InGaNAs in R3m, (11-20) surface, 3.7 Å film / PBE / electron affinity: 3.9 eV
wurtzite indium mononitride in No. 186, carbon on the nitrogen site, substituted fraction x = 1/18 / PBE (remark: doubtful) / net spin moment of the cell: 0.344 μB / largest spin moment on one atom: 0.060 μB
Ru₂PAs in No. 26, (0 1 0) facet, film thickness 12.9 Å / PBE / surface energy: 1.9 J/m²
copper germanium selenide in No. 9, (0 1 0) facet, film thickness 11.9 Å / PBEsol+D3(BJ) / calculated band gap: 0.2 eV [measured: bulk Cu2GeSe3 (Cc): band gap = 0.81 eV (300 K, optical absorption edge)]
Al₄HfZrC₅ in No. 8, silicon on the carbon site (site 5 of 5), substituted fraction x = 1/15 / rev-vdW-DF2 (remark: doubtful: it includes the strain energy of another functional's geometry) / substitution energy: 1.7 eV
BaSrHfZrO₆ in No. 82 / LDA (remark: doubtful: it includes the strain energy of another functional's geometry) / energy of mixing from BaSrHf2O6 and BaSrZr2O6 in the I-42m structure: 0.011 meV/atom
indium monoantimonide in No. 205, (0 0 1) facet, film thickness 4.0 Å / PBEsol / ionization potential: 5.1 eV [measured: InSb (F-43m): ionisation energy = 4.8 eV (sum of gap and electron affinity)]
SnGeSi₆O₁₆ in No. 5 / PBEsol / mean distance from Ge to its 4 nearest neighbours: 1.746 Å / mean distance from Sn to its 4 nearest neighbours: 1.936 Å
Pb₂SeTe in No. 1, neutral tellurium on the lead site (site 5 of 6), 24-atom simulation cell, with respect to the elemental phases / SevenNet-l3i5 (machine-learned potential) / defect formation energy: 1.4 eV
InBP2 in R3m / PBE / volume: 18 Å³ per atom
B31 nickel monosilicide, (0 0 1) facet, film thickness 5.6 Å / PBEsol / work function: 4.4 eV [measured: NiSi (Pnma): work function = 4.82 eV]
Cd₆SSe₄Te in No. 156, neutral cadmium monovacancy (site 3 of 6), 36-atom host supercell / PBE (remark: doubtful) / net spin moment of the cell: 0.209 μB / largest spin moment on one atom: 0.022 μB
NiCuAl in No. 156, cadmium on the copper site, doped with 25% cadmium / PBE / density of states within about 0.4 eV of the Fermi level: 0.595 states/eV per atom
PtPb₄ in No. 68, (0 0 1) facet, film thickness 6.7 Å / PBEsol / mean distance to the nearest neighbour: 2.724 Å / distance between the film's outermost nuclei: 5.191 Å / shortest distance between two atoms: 2.689 Å
SiGe in P3m1, Sb substituting for Si (site 3 of 6), 1 in 18 / LDA / lattice constant a: 3.921 Å / lattice constant c: 19.14 Å / mean distance from the doped site to its 4 nearest neighbours: 2.576 Å / change in volume per atom: 1.394 %
CaFCl in No. 194, neutral hydrogen in an interstitial position, 24-atom host supercell / PBE+D3 / net spin moment of the cell: 1 μB / largest spin moment on one atom: 0.539 μB
Lu₂TaNbO₈ in No. 3, fluorine on the oxygen site (site 2 of 4), substituted fraction x = 1/16 / r²SCAN+D3(BJ)-ATM / net spin moment of the cell: 1 μB / largest spin moment on one atom: 0.375 μB
ZrTi₂N₃ in No. 139, (1 1 0) facet, film thickness 8.7 Å / MACE-MPA-0 (machine-learned potential) / surface energy: 1.3 J/m²
manganese monophosphide in No. 62, (1 0 0) facet, film thickness 10.3 Å / RPBE (remark: doubtful: it includes the strain energy of another functional's geometry) / surface energy: 2.2 J/m²
NbMoS4, sheet / PBEsol / work function: 6.1 eV
TaNb₃P₄ in No. 8, molybdenum on the niobium site (site 1 of 3), doped with 11.1% molybdenum / PBEsol / lattice constant a: 11.72 Å / lattice constant b: 3.315 Å / lattice constant c: 6.609 Å / mean distance from the doped site to its 6 nearest neighbours: 2.490 Å / change in volume per atom: -0.905 %
beta-zirconium chloronitride, 2D slab, layer count 2 / rev-vdW-DF2 / ionization potential: 6.8 eV
costibite cobalt sulfoantimonide, (1 0 0) facet, film thickness 5.4 Å / PBEsol / density of states within about 0.2 eV of the Fermi level: 0.696 states/eV per atom / spin polarisation near the Fermi level: -31.48 % / largest spin moment on one atom: 0.517 μB
Hg2ZnSTe2 in Imm2, neutral Zn vacancy, 30-atom cell, from the pure elements / PET-OMat-S (machine-learned potential) / defect formation energy: 1.8 eV